First-principles data

Cs2PdI6 in Fm-3m, on the lattice of Rb2PdI6
functional: B3LYP
calculated smallest direct gap: 0.869 eV

Sc$_{3}$AlO$_{6}$ in R3, #146
functional: HSE06 hybrid DFT
calculated smallest direct gap: 6.462 eV

cubic PbHfO$_{3}$ in Pm$\bar{3}$m, #221
functional: PW91
calculated smallest direct gap: 2.443 eV
experimental value: PbHfO3 (perovskite, Pbam): band gap 3.4 eV (optical measurement)

HfZr$_{2}$TiO$_{8}$ in Pm, #6, biaxial ε$_{∥}$ = -1.5%, (010) plane
functional: HSE06 hybrid DFT
calculated smallest direct gap: 4.652 eV

cassiterite (SnO$_{2}$), uniaxial strain ∥ [001]: +1%
functional: r2SCAN meta-GGA
calculated smallest direct gap: 1.513 eV
experimental value: unstrained SnO2 (rutile, P42/mnm): band gap 3.7 eV

B1 KI
functional: HSE06@PBE
calculated smallest direct gap: 4.910 eV
experimental value: band gap 6.0 eV (rocksalt)

BaTiO$_{2}$S in Pmm2, #25
functional: PBE0
calculated smallest direct gap: 3.225 eV

A-type La$_{2}$O$_{3}$, (0001) biaxial strain, ε$_{∥}$ = +2.25%, ε$_{⊥}$ = 0
functional: DFT (PBEsol)
calculated smallest direct gap: 3.886 eV
experimental value: La2O3 (C-form, Ia-3): optical gap 5.6 eV (film, onset of strong absorption, UV absorption edge)

HfZrTi$_{2}$O$_{8}$ in Pm, #6, biaxial ε$_{∥}$ = +2%, (001) plane
functional: revPBE
calculated smallest direct gap: 2.136 eV

Sr$_{2}$ZrSnO$_{6}$ in Amm2, #38
functional: HSE06@PBE
calculated smallest direct gap: 5.552 eV

SrLaZnSbO$_{6}$ in F$\bar{4}$3m, #216
functional: HSE06@PBE
calculated smallest direct gap: 3.911 eV

Zn$_{4}$HfSiO$_{8}$ in I$\bar{4}$, #82
functional: r2SCAN meta-GGA
calculated smallest direct gap: 3.121 eV